Calculated properties

Compound & Symmetry & System & Method & Remark & Result & measured \\
\hline
hafnium disulphide & R-3m & - & HSE06+D3 & - & calculated direct band gap 2.952 eV; orientationally averaged effective hole mass (harmonic average) 0.370 m0 & - \\
CdCa$_{2}$O$_{3}$ & - & (001) film, ≈10-Å-thick layer, film plane {110} in the underlying cubic frame & HSEsol & - & calculated direct band gap 2.653 eV & - \\
ordered ZnSe$_{0.2}$Te$_{0.8}$ & I-4m2 & - & PBEsol & - & calculated direct band gap 1.093 eV & - \\
Na$_{2}$KSb & Fm-3m & - & HISS & - & calculated direct band gap 1.829 eV & band gap = 1.0 eV \\
cadmium(II) sulfide & Pmmn & - & HSEsol+SOC & - & calculated direct band gap 2.042 eV & CdS (P63mc): band gap = 2.4 eV (bulk) \\
Cs2PdI2Cl4 & I4/mmm & (100) surface, 8.0 Å film & HSE06 & - & calculated direct band gap 2.760 eV & - \\
BiKSSe & R3m & (11-20) face, film 6.2 angstroms in thickness & LDA & - & calculated direct band gap 1.133 eV & - \\
ScHfTaO6 & P42nm & (100) surface, 7.2 Å film & r2SCAN+D3(BJ)-ATM & - & calculated direct band gap 3.969 eV & - \\
ordered Mg$_{0.25}$Hg$_{0.75}$Se$_{0.25}$Te$_{0.75}$ & R3m & (11-20) face, film 6.8 angstroms in thickness & HISS & - & calculated direct band gap 1.938 eV & - \\
ordered Mg$_{0.2}$Zn$_{0.8}$O & Immm & - & HSE06 & - & calculated direct band gap 3.140 eV & Mg0.2Zn0.8O (alloy, Fm-3m): smallest direct gap = 4.73 eV (film, abstract says band gap) \\
TiSc$_{4}$O$_{4}$Se$_{4}$ & C2/m & - & HSEsol & - & calculated direct band gap 0.736 eV & - \\
AuCa$_{2}$O$_{2}$Br & R-3m & (11-20) face, film 7.5 angstroms in thickness & PBEsol & - & calculated direct band gap 2.476 eV & - \\
dibarium silicate & P2$_{1}$/m & - & HSE06 & - & calculated direct band gap 6.013 eV & - \\
Cu$_{2}$TlKCl$_{4}$ & I222 & (010) face, film 7.4 angstroms in thickness & HSE06 & doubtful: the cells may differ in a second way, such as a distortion that only some of them made, so their differences needn't come from the stated change & calculated direct band gap 4.074 eV & - \\
HgCd$_{2}$Te$_{3}$ & - & (010) film, thickness ≈ 14 Å, indexed as {110} in the underlying cubic cell, S substituted for the outermost Te & HISS & - & calculated direct band gap 1.611 eV & - \\
ordered Rb$_{0.5}$Na$_{0.5}$HgBr$_{3}$ & R-3 & (11-20) face, film 14.2 angstroms in thickness & HSE06 & doubtful: the cells may differ in a second way, such as a distortion that only some of them made, so their differences needn't come from the stated change & calculated direct band gap 3.578 eV & - \\
HgZnS2 & R3m & (11-20) surface, 5.9 Å film & mBEEF & - & calculated direct band gap 1.930 eV & - \\
SrNiF6 & R-3m & (11-20) surface, 7.1 Å film & HISS & - & calculated direct band gap 5.094 eV & - \\
Cu$_{2}$Sr$_{3}$O$_{5}$ & Immm & (010) face, film 3.9 angstroms in thickness & r²SCAN & doubtful: the gap is so narrow that the bands may be crossed or inverted & calculated direct band gap 0.318 eV & - \\
BeZn3SeTe3 & Cm & (010) surface, 8.3 Å film & HSE06 & - & calculated direct band gap 2.899 eV & - \\
Mg$_{5}$CaAs$_{4}$ & P-3m1 & (11-20) face, film 4.3 angstroms in thickness & r2SCAN+D4 & - & calculated direct band gap 1.569 eV & - \\
ordered In$_{0.4}$Ga$_{0.6}$As$_{0.6}$Sb$_{0.4}$ & Imm2 & (100) face, film 4.2 angstroms in thickness & HSE06 & - & calculated direct band gap 1.984 eV & - \\
Ca2CdSb2 & Cmc21 & (100) surface, 9.2 Å film & HSE12+SOC & - & calculated direct band gap 1.155 eV & - \\
Hg3STe2 & Cmc21 & (100) surface, 20.0 Å film & PBEsol & - & calculated direct band gap 0.177 eV & - \\
InCuSrS$_{3}$ & P2$_{1}$/m & - & TASK & - & calculated direct band gap 1.534 eV & - \\
RbLiWO4 & I-4 & (100) surface, 14.4 Å film & r2SCAN+D3(BJ) & - & calculated direct band gap 5.074 eV & - \\
Ca2GaGeAs & P21/m & (010) surface, 8.3 Å film & HSE06 & - & calculated direct band gap 0.345 eV & - \\
Ga$_{2}$Sc$_{5}$N$_{7}$ & C2/m & (100) face, film 9.8 angstroms in thickness & r²SCAN & - & calculated direct band gap 1.365 eV & - \\
InNaFr$_{2}$F$_{6}$ & Fm-3m & (110) face, film 6.4 angstroms in thickness & HISS & - & calculated direct band gap 7.757 eV & - \\
CdTl$_{2}$GeS$_{4}$ & I-42m & (100) face, film 3.8 angstroms in thickness & PBEsol & - & calculated direct band gap 1.033 eV & - \\
cubic rubidium hexaiodopalladate(IV) & - & (111) face, film 12.8 angstroms in thickness & PBEsol & doubtful: the gap is so narrow that the bands may be crossed or inverted & calculated direct band gap 0.086 eV & - \\
PtRbCsC$_{2}$ & P3m1 & - & HSE12 & - & calculated direct band gap 2.178 eV & - \\